Computed values

## Hf$_{3}$Zr$_{3}$AgSb$_{2}$ (P$\bar{6}$2m)
PET-OMat-S (machine-learned potential) results
average volume per atom: 22 Å³ per atom

## Zn4Sn3SiP8 (C2), +2.4% biaxial strain in the (001) plane
DFT-r2SCAN results
average volume per atom: 22 Å³ per atom

## ordered InP$_{0.8}$Sb$_{0.2}$ (I$\bar{4}$m2)
DFT-r2SCAN results
average volume per atom: 27 Å³ per atom

## Ni$_{4}$Pd$_{3}$ (I4/mmm)
PET-OMat-S (machine-learned potential) results
average volume per atom: 13 Å³ per atom

## MoFe3B4 (P-1)
DFT-r2SCAN results
average volume per atom: 9 Å³ per atom

## Ruddlesden-Popper Sr2SnO4 (I4/mmm), at 6 GPa
DFT-r2SCAN results
average volume per atom: 14 Å³ per atom

## CaIn$_{2}$Sb (P4/mmm)
optPBE-vdW results
average volume per atom: 28 Å³ per atom

## ZrMo$_{2}$SnSe$_{8}$ (P2/m), external pressure of 2 GPa
GFN1-xTB (tight binding) results
average volume per atom: 20 Å³ per atom

## cubic aluminum nitride (F$\bar{4}$3m)
DFT-PBEsol results
average volume per atom: 10 Å³ per atom
experimental value: AlN (P63mc): volume 10.43 Å³/atom (diffraction)

## K$_{2}$TeI$_{2}$Br$_{2}$ (Amm2)
PET-OMAD-S (machine-learned potential) results
average volume per atom: 38 Å³ per atom

## Ca3SiN3 (R-3)
DFT-r2SCAN results
average volume per atom: 15 Å³ per atom

## Pb$_{3}$SSe$_{2}$ (C2/m), Immm configuration
PET-OMAD-S (machine-learned potential) results
average volume per atom: 28 Å³ per atom

## Ba$_{3}$Ag$_{3}$AlCd$_{2}$Ge$_{6}$ (F222)
DFT-PBEsol results
average volume per atom: 23 Å³ per atom

## ScSiO (R$\bar{3}$m)
vdW-DF2 results
average volume per atom: 16 Å³ per atom

## TaNb2WC4 (R3m)
DFT (LDA) results
average volume per atom: 11 Å³ per atom

## Hf2NiCu3AlGa (P3m1), at 5 GPa
DFT-r2SCAN results
average volume per atom: 14 Å³ per atom

## ScTiNi$_{2}$ (P4/mmm)
DFT-r2SCAN results
average volume per atom: 15 Å³ per atom

## Hf$_{5}$Bi$_{4}$ (I4/m)
DFT (LDA) results
average volume per atom: 25 Å³ per atom

## InAl$_{7}$N$_{2}$P$_{6}$ (Pmm2), +2.4% [010] uniaxial strain
GFN1-xTB (tight binding) results
average volume per atom: 20 Å³ per atom

## As$_{4}$SeS$_{2}$ (R$\bar{3}$m)
r2SCAN+rVV10 results
average volume per atom: 22 Å³ per atom

## Ag$_{4}$Cd$_{2}$SnGeS$_{8}$ (Pm), external pressure of 1.5 GPa
DFT-r2SCAN results
average volume per atom: 23 Å³ per atom

## Ti$_{3}$NbSi$_{2}$ (Cmcm)
DFT-PBEsol results
average volume per atom: 15 Å³ per atom

## Sr$_{4}$ZnCdSi$_{4}$O$_{2}$S$_{12}$ (P$\bar{4}$)
DFT-HSE06 results
average volume per atom: 23 Å³ per atom

## Li$_{2}$TeCl$_{6}$ (P$\bar{3}$1m)
SevenNet-l3i5+D3(BJ) (machine-learned potential) results
average volume per atom: 23 Å³ per atom